Simulation summary

PBE predicts that 21R-carborundum has a C$_{33}$ of 531.9 GPa, a C$_{44}$ of 160.5 GPa, an isotropic Poisson ratio (VRH) of 0.162, an empirically estimated Vickers hardness of 28.04 GPa, a polycrystalline longitudinal sound velocity of 12.05 km/s and a transverse elastic wave velocity in the polycrystal of 7.653 km/s. When SiC (R3m) is measured, the longitudinal speed of sound is 13270 m/s, or 13.27 km/s (21R, 300 K). When SiC (P63mc) is measured, the transverse speed of sound is 7.64 km/s (ceramic, pressureless sintered Enhanced Hexoloy, residual porosity, density 3.156 g/cm3, ultrasonic). When SiC (phase not stated) is measured, the Poisson's ratio is 0.17 (single crystal) and the Knoop hardness is 2600 kgf/mm² (500 g load).
PBEsol predicts that lonsdaleite (carbon) in P6$_3$/mmc has a C$_{33}$ of 1337 GPa and a C$_{44}$ of 461.9 GPa.
PBE predicts that trigonal elemental selenium in P3$_1$21 has a C$_{33}$ of 70.96 GPa, a C$_{44}$ of 12.15 GPa and an isotropic Poisson ratio (VRH) of 0.224. As measured, it has a C33 of 74.1 GPa (hexagonal, single crystal, 300 K), a C44 of 14.9 GPa (hexagonal, single crystal, 300 K) and a Poisson's ratio of 0.27 (trigonal, isotropic value calculated from elastic data).
PBE predicts that CaGeMoO6 in P312 has a C$_{33}$ of 113.2 GPa, a C$_{44}$ of 36.82 GPa, an isotropic Poisson ratio (VRH) of 0.315, a polycrystalline longitudinal sound velocity of 6.056 km/s, a transverse elastic wave velocity in the polycrystal of 3.147 km/s and an elastic-constant Debye temperature T$_D$ of 448.8 K.
SCAN predicts that wurtzite gallium monophosphide in P6$_3$mc has a C$_{33}$ of 201.7 GPa, a C$_{44}$ of 45.43 GPa, an isotropic Poisson ratio (VRH) of 0.249, an empirically estimated Vickers hardness of 8.351 GPa, a polycrystalline longitudinal sound velocity of 6.373 km/s and a transverse elastic wave velocity in the polycrystal of 3.684 km/s. Experimentally, GaP (F-43m) has a Poisson's ratio of 0.244 (isotropic average of measured elastic constants), a longitudinal speed of sound of 6.33 km/s and a transverse speed of sound of 3.75 km/s. Experimentally, GaP (zincblende, F-43m) has a Knoop hardness of 964 kgf/mm².
PBEsol gives InAlN$_2$ in P3m1 a C$_{33}$ of 332.1 GPa, a C$_{44}$ of 62.33 GPa, an isotropic Poisson ratio (VRH) of 0.297, an empirically estimated Vickers hardness of 11.47 GPa, a polycrystalline longitudinal sound velocity of 6.942 km/s and a transverse elastic wave velocity in the polycrystal of 3.728 km/s.
PBE gives PbFCl-type lanthanum oxide chloride a C$_{33}$ of 77.43 GPa, a C$_{44}$ of 27.46 GPa, an isotropic Poisson ratio (VRH) of 0.294, a polycrystalline longitudinal sound velocity of 4.574 km/s, a transverse elastic wave velocity in the polycrystal of 2.472 km/s and an elastic-constant Debye temperature T$_D$ of 303.3 K.
PBE+D4 predicts that potassium iodide in P6$_3$/mmc (under an applied pressure of 1 GPa) has a C$_{33}$ of 28.33 GPa and a C$_{44}$ of 12.56 GPa.
PBEsol gives CdSiMoO$_6$ in P312 a C$_{33}$ of 149.6 GPa, a C$_{44}$ of 38.83 GPa, an isotropic Poisson ratio (VRH) of 0.330, a polycrystalline longitudinal sound velocity of 6.229 km/s, a transverse elastic wave velocity in the polycrystal of 3.135 km/s and an elastic-constant Debye temperature T$_D$ of 467.6 K.
PBE predicts that MoSn2 in P6222 has a C$_{33}$ of 238.8 GPa, a C$_{44}$ of 60.12 GPa, an isotropic Poisson ratio (VRH) of 0.258, a polycrystalline longitudinal sound velocity of 4.761 km/s, a transverse elastic wave velocity in the polycrystal of 2.719 km/s and an elastic-constant Debye temperature T$_D$ of 330.4 K.
rev-vdW-DF2 predicts that 2H-tungsten(IV) telluride has a C$_{33}$ of 41.32 GPa, a C$_{44}$ of 17.92 GPa and an isotropic Poisson ratio (VRH) of 0.179.
PBE gives wurtzite ZnS in P63mc a C$_{33}$ of 117.7 GPa and a C$_{44}$ of 19.43 GPa. In the lab, it shows a C33 of 140 GPa (single crystal, ultrasonic) and a C44 of 28.6 GPa.
LDA gives zirconium orthogermanate in I$\bar{4}$m2 a C$_{33}$ of 271.9 GPa, a C$_{44}$ of 38.89 GPa, an isotropic Poisson ratio (VRH) of 0.366, a polycrystalline longitudinal sound velocity of 7.181 km/s, a transverse elastic wave velocity in the polycrystal of 3.300 km/s and an elastic-constant Debye temperature T$_D$ of 481.4 K.
LDA predicts that WSSe in P-3m1 has a C$_{33}$ of 70.75 GPa, a C$_{44}$ of 26.93 GPa and an isotropic Poisson ratio (VRH) of 0.196.
GFN1-xTB (tight binding) gives TiWS$_2$Se$_2$ in P$\bar{6}$m2 a C$_{33}$ of 95.84 GPa, a C$_{44}$ of 2.67 GPa and an isotropic Poisson ratio (VRH) of 0.340.
r²SCAN+D4 gives CsSe$_2$O$_6$ in Fd$\bar{3}$m a C$_{33}$ of 259.0 GPa, a C$_{44}$ of 100.8 GPa, an isotropic Poisson ratio (VRH) of 0.214, a polycrystalline longitudinal sound velocity of 6.934 km/s, a transverse elastic wave velocity in the polycrystal of 4.182 km/s and an elastic-constant Debye temperature T$_D$ of 585.7 K.
rev-vdW-DF2 gives 3R-tungsten(IV) selenide in R3m a C$_{33}$ of 44.54 GPa, a C$_{44}$ of 15.61 GPa and an isotropic Poisson ratio (VRH) of 0.212.
PBE+D3(BJ) predicts that 1T-stannic selenide has a C$_{33}$ of 30.74 GPa and a C$_{44}$ of 10.75 GPa.
PBE gives cristobalite-type AlPO4 in I-4 a C$_{33}$ of 62.60 GPa, a C$_{44}$ of 17.66 GPa, a polycrystalline longitudinal sound velocity of 4.907 km/s, a transverse elastic wave velocity in the polycrystal of 3.292 km/s and an elastic-constant Debye temperature T$_D$ of 423.8 K. Measurements on AlPO4 (α-quartz type, P3121) find a longitudinal speed of sound of 5.29 km/s (298 K, Hill average from single-crystal constants, ultrasonic pulse), a transverse speed of sound of 3.55 km/s (298 K, Hill average from single-crystal constants, ultrasonic pulse) and a Debye temperature of 492.5 K (298 K, from elastic constants, ultrasonic pulse).
r2SCAN gives CsKPtCl$_3$Br$_3$ in R3m a C$_{33}$ of 25.77 GPa and a C$_{44}$ of 6.33 GPa.
vdW-DF predicts that NbWTe4 in P-6m2 has a C$_{33}$ of 32.98 GPa and a C$_{44}$ of 10.42 GPa.
PBEsol predicts that YGa$_2$ in P6/mmm (remark: doubtful) has a C$_{33}$ of 97.97 GPa.
PBEsol predicts that lanthanum lutetium oxide in P3m1 has a C$_{33}$ of 158.7 GPa, a C$_{44}$ of 73.47 GPa, an isotropic Poisson ratio (VRH) of 0.397, a polycrystalline longitudinal sound velocity of 4.565 km/s, a transverse elastic wave velocity in the polycrystal of 1.885 km/s and an elastic-constant Debye temperature T$_D$ of 262.8 K.
LDA gives PbAs$_2$S$_2$Te$_2$ in R$\bar{3}$m a C$_{33}$ of 60.14 GPa, a C$_{44}$ of 34.54 GPa, an isotropic Poisson ratio (VRH) of 0.250, a polycrystalline longitudinal sound velocity of 3.771 km/s, a transverse elastic wave velocity in the polycrystal of 2.176 km/s and an elastic-constant Debye temperature T$_D$ of 246.5 K.
PBEsol gives hcp elemental ruthenium a C$_{33}$ of 719.1 GPa, a C$_{44}$ of 209.8 GPa, an isotropic Poisson ratio (VRH) of 0.239, a polycrystalline longitudinal sound velocity of 7.143 km/s, a transverse elastic wave velocity in the polycrystal of 4.185 km/s and an elastic-constant Debye temperature T$_D$ of 583.0 K. Experimentally, it has a C33 of 624.2 GPa (hcp, single crystal, 298 K, adiabatic), a C44 of 180.6 GPa (hcp), a Poisson's ratio of 0.25 (hcp, 298 K, annealed), a longitudinal speed of sound of 6.75 km/s (single crystal), a transverse speed of sound of 3740 m/s, or 3.74 km/s (hcp) and a Debye temperature of 600 K (hexagonal).
optB88-vdW predicts that CdI2-type platinum(IV) selenide has a C$_{33}$ of 33.18 GPa and a C$_{44}$ of 24.73 GPa. When PtSe2 (layered, P-3m1) is measured, the C33 is 31.8 GPa (film, low-frequency Raman and coherent phonon spectroscopy).
r2SCAN predicts that elemental sulfur in P3$_2$21 has a C$_{33}$ of 121.3 GPa, a C$_{44}$ of 4.30 GPa and an isotropic Poisson ratio (VRH) of 0.273. Measurements on S (amorphous, glassy) find a Poisson's ratio of 0.379 (273 K).
PBE predicts that Cd$_3$MgS$_3$Se in P3m1 has a C$_{33}$ of 82.19 GPa, a C$_{44}$ of 14.58 GPa, an isotropic Poisson ratio (VRH) of 0.354, a polycrystalline longitudinal sound velocity of 4.176 km/s, a transverse elastic wave velocity in the polycrystal of 1.985 km/s and an elastic-constant Debye temperature T$_D$ of 223.6 K.
PBEsol predicts that GaAl2N3 in P3m1 has a C$_{33}$ of 424.3 GPa, a C$_{44}$ of 98.01 GPa, an isotropic Poisson ratio (VRH) of 0.258, an empirically estimated Vickers hardness of 17.27 GPa, a polycrystalline longitudinal sound velocity of 9.072 km/s and a transverse elastic wave velocity in the polycrystal of 5.184 km/s.
PBEsol predicts that Sc2InYN4 in P4/mmm has a C$_{33}$ of 350.7 GPa and a C$_{44}$ of 126.6 GPa.
PBEsol gives InAlO$_3$ in R32 a C$_{33}$ of 275.2 GPa, a C$_{44}$ of 82.36 GPa, an isotropic Poisson ratio (VRH) of 0.302, a polycrystalline longitudinal sound velocity of 7.304 km/s, a transverse elastic wave velocity in the polycrystal of 3.893 km/s and an elastic-constant Debye temperature T$_D$ of 586.7 K.
PBEsol predicts that InAl$_2$As$_2$Bi in P3m1 (using the InAl$_2$As$_2$Sb cell parameters) has a C$_{33}$ of 103.5 GPa, a C$_{44}$ of 15.32 GPa, an isotropic Poisson ratio (VRH) of 0.352, a polycrystalline longitudinal sound velocity of 3.846 km/s, a transverse elastic wave velocity in the polycrystal of 1.836 km/s and an elastic-constant Debye temperature T$_D$ of 206.2 K.